Benchmark for delta-Ni5Ga3

Volume: expt.: 11.92 Å³/atom (diffraction) | calculated: r²SCAN 11.5 Å³/atom; TPSS 11.54 Å³/atom; PBEsol 11.43 Å³/atom; WC 11.57 Å³/atom; PET-OMAD-S (machine-learned potential) 11.44 Å³/atom; PET-OMat-S (machine-learned potential) 11.88 Å³/atom; MACE-MPA-0 (machine-learned potential) 11.93 Å³/atom; HSE06 11.56 Å³/atom; HSE12s 11.46 Å³/atom; PBE 11.98 Å³/atom; SevenNet-0 (machine-learned potential) 11.92 Å³/atom; LDA 11.13 Å³/atom